r2SCAN meta-GGA run on zinc-blende TiC (F-43m) finished: average volume per atom = 13 Å³ per atom [measured: TiC (Fm-3m): volume 10.13 Å³/atom (diffraction)]
r2SCAN+rVV10 run on monoclinic Ni₂NbSe₃ (P2₁/m, no. 11) finished: average volume per atom = 19 Å³ per atom
r2SCAN+rVV10 run on NaUF6 (Fm-3m) finished: average volume per atom = 20 Å³ per atom
r2SCAN meta-GGA run on orthorhombic Pd₆Pr₃Sb₅ (Pmmn, no. 59) finished: average volume per atom = 22 Å³ per atom